Simulation summary

Ti2Ta2Se7Te (Pm), with the lattice vectors of Hf2Ta2Se7Te by TM => D(E) averaged from about 0.4 eV below to about 0.4 eV above E_F 0.498 states/eV per atom
Sr3W2N6 (I4/mmm) by vdW-DF-cx => D(E) averaged from about 0.4 eV below to about 0.4 eV above E_F 0.120 states/eV per atom
In2Al6N4Sb3As (Cm), with the lattice vectors of Ga2Al6N4Sb3As by r²SCAN => D(E) averaged from about 0.4 eV below to about 0.4 eV above E_F 0.259 states/eV per atom
MnPt5 (Amm2) by HSE => D(E) averaged from about 0.4 eV below to about 0.4 eV above E_F 0.711 states/eV per atom, spin polarisation near the Fermi level -31.93 %, highest spin magnetic moment among all atomic sites 4.402 μ_B
VAgCd2 (P4/mmm) by LAK => D(E) averaged from about 0.4 eV below to about 0.4 eV above E_F 0.462 states/eV per atom, highest spin magnetic moment among all atomic sites 2.873 μ_B
trirutile-type manganese antimonate by GGA-PBEsol (remark: not the ground state) => D(E) averaged from about 0.4 eV below to about 0.4 eV above E_F 0.211 states/eV per atom, spin polarisation near the Fermi level 60.70 %, highest spin magnetic moment among all atomic sites 4.179 μ_B [expt.: MnSb2O6 (P321): ordered moment 4.6 μB (for Mn, at 2.6 K, by neutron diffraction, on a powder)]
TiPt4S3Se7 (P3m1) by LDA => D(E) averaged from about 0.4 eV below to about 0.4 eV above E_F 0.256 states/eV per atom
WIr2Co (I4/mmm), 90° spiral magnetic order by GGA-PBEsol => D(E) averaged from about 0.4 eV below to about 0.4 eV above E_F 0.914 states/eV per atom, highest spin magnetic moment among all atomic sites 1.031 μ_B, relative energy vs. the run started with all spins parallel 12.73 meV per Co atom